Computed values

RPBE gives tetragonal tantalum pentoxide in I4/mmm, No. 139 a volume per atom of 19.6 Å^3/atom. In experiments on Ta2O5 (Pmmm), the volume is 12.73 Å³/atom (diffraction). DFT (PBEsol) predicts that HfSiO4 in P-4m2 has a volume per atom of 9.9 Å^3/atom. Measurements on HfSiO4 (I41/amd) find a volume of 10.73 Å³/atom (diffraction).